Calculated properties

| formula | space group | system | theory | remark | result | lab value |
|---|---|---|---|---|---|---|
| ordered Al0.75In0.25N | C2/m, monoclinic | - | SevenNet-l3i5 (machine-learned potential) | - | formation energy -0.72 eV per atom | - |
| ordered Hf0.5Ti0.5VO4 | P2, monoclinic | 1.5 GPa | GGA-PBEsol | - | volume 11.5 Å³ per atom | - |
| α-GaN | - | under uniaxial strain of +1% in the [11-20] direction | GW (G₀W₀@PBE) | - | theoretical band gap 2.65 eV | unstrained GaN (P63mc): band gap 3.4 eV (bulk) |
| rhombohedral SbI3 | R-3 | - | HSE06@PBE | - | theoretical smallest direct gap 2.578 eV | band gap 2.3 eV |
| PbAl2ZrO6 | P4/mmm, tetragonal | - | SCAN | without LO-TO splitting | highest zone-center phonon frequency 826 cm⁻¹ | - |
| PdSn4 | Ccce | - | GGA-PBEsol | - | density 8.191 g/cm³; mean distance to the nearest neighbour 2.778 Å; lattice constant a 6.445 Å; lattice constant b 11.43 Å; lattice constant c 6.399 Å; mean distance from the Pd site to its 8 nearest neighbours 2.787 Å | a = 6.442, b = 11.445, c = 6.389 Å (on the paper's own axes) |
| PbSiCSn | Pmm2, orthorhombic | under uniaxial strain of +1% in the [010] direction | rev-vdW-DF2 | - | lattice constant a 3.131 Å; lattice constant b 3.446 Å; lattice constant c 8.464 Å; density 6.655 g/cm³; mean distance to the nearest neighbour 2.218 Å; shortest distance from Si to its first shell of neighbours 1.836 Å | - |
| ordered GaSe0.5S0.5 | - | two-dimensional crystal, biaxial strain ε∥ = +4% | r²SCAN | doubtful | electron affinity 4.41 eV | - |
| ordered In0.125Ga0.625Sc0.25N | P-42m, tetragonal | under uniaxial strain of +2% in the [001] direction | r²SCAN+rVV10 | - | energy relative to the unstrained cell 2.075 meV/atom; uniaxial stress, positive in tension 2.728 GPa | - |
| CdZnO2 | R3m | -1% biaxial strain in the (0001) plane | GGA-PBEsol | - | strain normal to the (0001) plane 0.890 % | - |
| LuIn2GaO6 | R3, rhombohedral | - | GGA-PBE | doubtful: it includes the strain energy of another functional's geometry | formation energy -2.06 eV per atom | - |
| Ge2ZrTiO6 | I4mm | - | r²SCAN | - | formation energy -2.39 eV per atom | - |